compound, symmetry, system, functional, remark, highest phonon wavenumber at q = 0 (without LO–TO splitting) [cm⁻¹], observed
ordered Sn₀.₅Si₀.₅O₂, "I4̄, No. 82", -, PBE, without LO-TO splitting, 920, -
CdTe, "Fm3̄m, No. 225", on the lattice of MnTe, LDA, without LO-TO splitting, 182, unstrained CdTe (F-43m): highest zone-centre phonon = 141 cm⁻¹ (Raman scattering)
cubic SrSnO3, Pm-3m, -, PBEsol, without LO-TO splitting, 691, -
Ag₂AuSn, "F4̄3m, No. 216", -, MACE-MPA-0 (machine-learned potential), without LO-TO splitting, 110, -
AlAs₂Ga₂Sb, "P3m1, No. 156", -, r2SCAN, without LO-TO splitting, 371, -
ordered TaGe₀.₅Si₁.₅, "C2, No. 5", -, SevenNet-0 (machine-learned potential), without LO-TO splitting, 310, -
In6P5As, Pmm2, -, PET-OMat-S (machine-learned potential), without LO-TO splitting, 320, -
ordered Cd₀.₅Hg₀.₅S₀.₅Te₀.₅, "P3m1, No. 156", "-1.5% biaxial strain in the (0001) plane, other dimensions held", PBEsol, without LO-TO splitting, 267, -
AlCu, "Pm3̄m, No. 221", -, optB88-vdW, without LO-TO splitting, 245, -
FNZr, "F4̄3m, No. 216", -, rSCAN, without LO-TO splitting, 530, -
HfF2I2, Cmmm, -, PET-OMAD-S+D3(BJ) (machine-learned potential), without LO-TO splitting, 445, -
ordered Sn₂.₅Ge₁.₅C, "Cm, No. 8", -, PET-MAD-S 1.6 (machine-learned potential), without LO-TO splitting, 567, -
GeSi3, R3m, -1.2% biaxial strain in the (0001) plane, GFN1-xTB (tight binding), without LO-TO splitting, 461, "Si0.75Ge0.25 (diamond-type random alloy, Fd-3m): highest zone-centre phonon = 502 cm⁻¹ (film, 300 K, Raman scattering)"
As₄Cu₃Mg₃, "P4̄3m, No. 215", -, MACE-MPA-0 (machine-learned potential), without LO-TO splitting, 259, -
CoFeMnNi, "P2/m, No. 10", -, MACE-MPA-0 (machine-learned potential), without LO-TO splitting, 261, -
Cu₂InO₄Sc, "P2/m, No. 10", -, SevenNet-0 (machine-learned potential), without LO-TO splitting, 664, -
PtS₂, "P3̄m1, No. 164", +3% uniaxial strain along [1-100], MACE-MPA-0+D3(BJ) (machine-learned potential), doubtful: it relaxed to a cell whose proportions differ from the given one's by over 8%; without LO-TO splitting, 320, "PtS2 (P-3m1): highest zone-centre phonon = 343 cm⁻¹ (film, Raman)"
N₂NbZr, "P4/mmm, No. 123", -2% uniaxial strain along [110], PBE, without LO-TO splitting, 562, -
Cl₄Cs₂Pt, "P4/mmm, No. 123", -, r2SCAN, without LO-TO splitting, 322, -
SnSe2, -, sheet, PBEsol, without LO-TO splitting, 260, -
PtNiGe, Amm2, -, MACE-MPA-0 (machine-learned potential), without LO-TO splitting, 262, -
beta-O₃Te, -, +1.12% shear strain between [0001] and [11-20], MACE-MPA-0+D3(BJ) (machine-learned potential), without LO-TO splitting, 771, -
InN₂Y, "P3̄m1, No. 164", -, PBEsol, without LO-TO splitting, 577, -
ordered SrHf₀.₅Ti₀.₅O₃, "I4/m, No. 87", -, PBEsol, without LO-TO splitting, 817, -